First-principles data

[BEEF-vdW] niobium molybdenum silicide NbMoSi [P-62m, hexagonal]: volume = 16 Å³ per atom
[LAK] Mg-Ta-Ir compound MgTaIr2 [P4/mmm, tetragonal]: volume = 16 Å³ per atom
[MACE-MPA-0 (machine-learned potential)] Pt5Au [P4/mmm] (remark: without LO-TO splitting): top optical phonon = 172 cm⁻¹
[r2SCAN meta-GGA] calcium cadmium zinc sulfide CaCd2ZnS4 [R3m, rhombohedral]: lowest optical phonon at the zone centre (negative if imaginary) = 23.26 cm⁻¹
[DFT (PBEsol)] lithium iron fluoride LiFeF6 [R-3, rhombohedral], at the lattice parameters of LiOsF6 (remark: doubtful: two programs disagree under PBEsol): largest spin moment on one atom = 2.217 μB
[r2SCAN meta-GGA] enargite (Cu3AsS4), +0.5% biaxial strain parallel to (100): lattice constant a = 7.345 Å, lattice constant b = 6.439 Å, lattice constant c = 6.157 Å, density = 4.491 g/cm³, mean distance to the nearest neighbour = 2.260 Å, shortest distance from S to its first shell of neighbours = 2.241 Å [experiment: Cu3AsS4 (Pmn21): a = 7.399, b = 6.428, c = 6.145 Å (diffraction, on the paper's own axes); unstrained Cu3AsS4 (enargite, Pmn21): density 4.37 g/cm³]
[r2SCAN meta-GGA] Ga3P2As [I-4m2, tetragonal]: volume = 21 Å³ per atom
[SG4] rock-salt HfC [Fm-3m], +2% biaxial strain in the (111) plane: lowest optical phonon at the zone centre (negative if imaginary) = 414.8 cm⁻¹